First-principles data

Cd₂SSe (P3m1, trigonal) by PBE0@PBE → calculated largest energy gap near the Fermi level 2.475 eV, calculated occupied-unoccupied gap 2.475 eV
InGa₃Al₂N₆ (P3m1, trigonal) by HSE06+D3(BJ) → calculated largest energy gap near the Fermi level 2.238 eV, calculated occupied-unoccupied gap 2.238 eV
ScBiSb₂Se₆, freestanding sheet by HSE06 → calculated largest energy gap near the Fermi level 1.401 eV, calculated occupied-unoccupied gap 1.401 eV
Al₅P₂As₃ (Cm, monoclinic) by PBE+D3 → calculated largest energy gap near the Fermi level 1.444 eV, calculated occupied-unoccupied gap 1.444 eV
Hf2ZrTiO8 (I-4), neutral Ti vacancy, 48-atom cell by HSE06 → calculated largest energy gap near the Fermi level 2.158 eV, calculated occupied-unoccupied gap 2.012 eV, total magnetic moment per cell 4 μB, largest local magnetic moment (spin contribution) 0.785 μB
Si-I, point defect Al_Si, x_Al = 3.12% by PW91 → calculated largest energy gap near the Fermi level 0.544 eV, calculated occupied-unoccupied gap 0.000 eV [experimental value: undoped Si (diamond cubic, Fd-3m): band gap = 1.1 eV]
GeBiSbTe4 (R3m), neutral Bi vacancy, 28-atom cell by LDA → calculated largest energy gap near the Fermi level 0.627 eV, calculated occupied-unoccupied gap 0.000 eV [experimental value: undoped GeBiSbTe4 (trigonal, R-3m): band gap = 0.2 eV]
Sc₂GaAlO₆ (R3, rhombohedral), neutral point defect Sc_Ga, calculated in a cell of 40 atoms by LAK → calculated largest energy gap near the Fermi level 5.098 eV, calculated occupied-unoccupied gap 5.098 eV
GeSi₄ (R-3m, rhombohedral), point defect Al_Si (site 2 of 4), site fraction 1/24 by GFN1-xTB (tight binding) → calculated largest energy gap near the Fermi level 0.213 eV, calculated occupied-unoccupied gap 0.000 eV [experimental value: Si0.8Ge0.2 (alloy, amorphous): optical gap = 1.62 eV (film, hydrogenated (a-Si1-xGex:H), glow discharge)]
K₃Ta₂NbO₉ (P-3m1, trigonal) by B3LYP → calculated largest energy gap near the Fermi level 3.497 eV, calculated occupied-unoccupied gap 3.497 eV
B3PAs2 (Imm2) by PBEsol+D3(BJ) → calculated largest energy gap near the Fermi level 1.019 eV, calculated occupied-unoccupied gap 1.019 eV
CdZn₂O₃ (P6₃mc, hexagonal) by HSE06@PBE → calculated largest energy gap near the Fermi level 1.656 eV, calculated occupied-unoccupied gap 1.656 eV